{"compound": "SrSi", "space_group": "R-3m", "method": "r2SCAN+D3(BJ)", "V/N [A^3/atom]": 30, "observed": "SrSi (Cmcm): volume 27.64 Å³/atom (diffraction)"}
{"compound": "Al5GaSb6", "space_group": "Pmm2", "method": "LDA", "computed smallest direct gap [eV]": 1.086}
{"compound": "SrSnSb2O8", "space_group": "C2/m", "method": "r²SCAN", "remark": "doubtful: two programs disagree under PBEsol", "lattice parameter a [angstrom]": 8.127, "β (conventional cell) [degrees]": 93.55}
{"compound": "ordered Cd0.5Hg0.5MnTe2", "space_group": "P3m1", "system": "fixed CdHgZn2Te4 cell", "method": "GGA-PBEsol", "remark": "without LO-TO splitting", "top zone-centre optical mode [cm-1]": 201}
{"compound": "TeOBr2", "space_group": "Pca21", "method": "r2SCAN+D3(BJ)", "remark": "doubtful: it relaxed to a cell whose proportions differ from the given one's by over 8%; without LO-TO splitting", "top zone-centre optical mode [cm-1]": 741}
{"compound": "HfTa3In8", "space_group": "I4/mmm", "method": "GGA-PBEsol", "V/N [A^3/atom]": 21}
{"compound": "Sc3Ru2Au", "space_group": "P4/mmm", "method": "SevenNet-0 (machine-learned potential)", "lowest zone-centre optic mode frequency (negative when imaginary) [cm-1]": 57.25}
{"compound": "IrZr2", "space_group": "I4/mcm", "method": "AM05", "V/N [A^3/atom]": 20}
{"compound": "D03 AlCu3", "method": "rev-vdW-DF2", "remark": "without LO-TO splitting", "top zone-centre optical mode [cm-1]": 284}
{"compound": "Au3InSb2", "space_group": "I4/mmm", "method": "PET-OMat-S (machine-learned potential)", "remark": "without LO-TO splitting", "top zone-centre optical mode [cm-1]": 136}
{"compound": "Cs2Ag2HfS4", "space_group": "C222", "method": "MACE-MPA-0 (machine-learned potential)", "G_VRH [GPa]": 13.85, "isotropic Young's modulus in the Voigt–Reuss–Hill (VRH) scheme [GPa]": 34.90, "highest Γ-point phonon frequency of the simulation cell [cm-1]": 358.8, "Poisson's ratio (Hill)": 0.260, "longitudinal wave speed c_L in a polycrystal [km s⁻¹]": 2.996, "polycrystalline shear wave velocity [km s⁻¹]": 1.706}
{"compound": "Cd2Hg2ZnS5", "space_group": "Cm", "method": "GGA-PBEsol", "polycrystalline shear wave velocity [km s⁻¹]": 1.795, "θ_D^el [K]": 209.5}